Computed values

According to LDA, Heusler TiRu<sub>2</sub>Al [Fm-3m, No. 225] has a calculated energy band gap of 0.0 eV.
At the HSE06@PBE level, a sheet of InSb3Se2STe3 shows a calculated energy band gap of 1.0 eV.
According to rev-vdW-DF2, ordered Hf<sub>0.75</sub>Zr<sub>0.25</sub>S<sub>0.25</sub>Se<sub>1.75</sub> [Cm, No. 8] has a calculated E<sub>g</sub>^dir of 0.252 eV.
According to PBE, a neutral vacancy on the As sublattice (site 2 of 2) in ordered AlP<sub>0.5</sub>As<sub>0.5</sub> [P3m1, No. 156] (supercell of 32 atoms) has an average nearest-neighbor outward relaxation at the defect site of -0.180 Å and a maximum host-atom displacement of 0.190 Å.
At the PBEsol level, CuPt-ordered GaAs<sub>0.5</sub>Sb<sub>0.5</sub> shows a volume per atom of 26 Å3/atom.
At the LDA level, a sheet of MnBi2S4 [R-3m] (1 layer) shows a net magnetic moment μ of 0.7 μ_B/atom.
At the PBEsol level, Ta substituting for W in NbW2CN2 [P-6m2] (under -2.4% of biaxial strain in the (0001) plane (on the ordered crystal's own axes), 1 in 8) shows a substitution energy of -1.5 eV.
At the PBEsol level, C1 Ge1 Pb1 Si1 [I2<sub>1</sub>2<sub>1</sub>2<sub>1</sub>, No. 24] shows a heat of formation of 0.6 eV per atom.
At the WC level, the ordered Sc<sub>0.5</sub>In<sub>0.5</sub>N (010) surface [C2/m, No. 12] (film thickness 8.0 Å) (remark: doubtful: it includes the strain energy of another functional's geometry) shows a surface energy of 2.4 J m⁻².
At the PBE level, the ordered Ga<sub>0.5</sub>Al<sub>0.5</sub>Sb (010) surface [Cm, No. 8] (film thickness 11.2 Å) shows a surface energy of 0.3 J m⁻².
At the PBEsol level, a neutral N interstitial in Ta4ZnSiC2 [P-6m2] (32-atom cell) shows a N(E) within ~0.4 eV of E<sub>F</sub> of 0.382 states/eV per atom.
In experiments on In2O3 (Ia-3), the formation enthalpy is -925.8 kJ/mol (298 K, Kubaschewski thermochemical tables). At the PBEsol level, In<sub>2</sub>O<sub>3</sub> (indium(III) oxide) [C2/m, No. 12] shows a heat of formation of -1.6 eV per atom.
In experiments on SrGe2 (P-3m1), the volume is 25.11 Å³/atom (diffraction). According to PBEsol, SrGe<sub>2</sub> (strontium digermanide) [P-3m1, No. 164] has a volume per atom of 25 Å3/atom.
At the r2SCAN+rVV10 level, a 2D sheet of Ni2 Sb1 Te2 [P6<sub>3</sub>/mmc, No. 194] (3-layer) shows an E<sub>vac</sub> − E<sub>F</sub> of 4.9 eV.
According to revPBE, CsBiO3 [Pm-3m] has a N(E) within ~0.4 eV of E<sub>F</sub> of 0.617 states/eV per atom.
According to PBEsol, the ordered Zr<sub>0.5</sub>Ti<sub>0.5</sub>C (11-20) surface [R-3m, No. 166] (film thickness 8.0 Å) has a N(E) within ~0.2 eV of E<sub>F</sub> of 0.424 states/eV per atom.
At the r2SCAN+D3(BJ) level, Bi incorporated on the Se sublattice (site 3 of 5) in ordered PtSe<sub>1.25</sub>Te<sub>0.75</sub> [P3m1, No. 156] (6.67% Bi doping) shows a lattice constant a of 3.884 Å, a c of 20.49 Å, a mean distance between the dopant and its 3 nearest neighbours of 2.737 Å and a per-atom volume change ΔV/V<sub>0</sub> of 0.507 %.
According to PBE, ordered TaSi<sub>0.5</sub>Ge<sub>0.5</sub> [Pmmm, No. 47] has a lattice constant a of 3.891 Å, a cell parameter along the b axis of 3.538 Å, a c of 4.778 Å, a density ρ of 11.68 g/cm³, a mean nearest-neighbor separation of 2.630 Å and a mean nearest-neighbour (NN) distance of tantalum for a coordination number of 4 of 2.630 Å.
According to PBE, Co1 Si1 V1 [F-43m, No. 216] has a calculated widest DOS gap near the Fermi level E<sub>F</sub> of 0.577 eV and a calculated HOMO-LUMO gap of 0.577 eV.
According to SevenNet-l3i5 (machine-learned potential), a neutral vacancy on the Ti sublattice in Co1 Ni1 Si8 Ti2 [Cmmm, No. 65] (24-atom simulation cell, with respect to the elemental phases) (remark: doubtful: it relaxed to a cell whose proportions differ from the given one's by over 8%) has a defect formation enthalpy ΔH<sub>f</sub> of 2.8 eV.
In the lab, SnS (Pnma) shows a formation enthalpy of -100 kJ/mol, or -0.5182 eV/atom (298 K). According to r2SCAN, alpha-SnS [Pnma] (remark: doubtful: it includes the strain energy of another functional's geometry) has a heat of formation of -0.5 eV per atom.
According to PBE, Al4 Ni1 [R-3m, No. 166] has a heat of formation of -0.2 eV per atom.
According to PBEsol, a neutral Zr-on-Nb antisite in ZrNb2 [Fd-3m] (24-atom cell) has an average nearest-neighbor outward relaxation at the defect site of 0.060 Å and a maximum host-atom displacement of 0.069 Å.
According to PBE+D3(BJ), Ge substituting for Al in LaAlO3 [Imma] (1 in 8) (remark: doubtful: it includes the strain energy of another functional's geometry) has a substitution energy of 6.7 eV.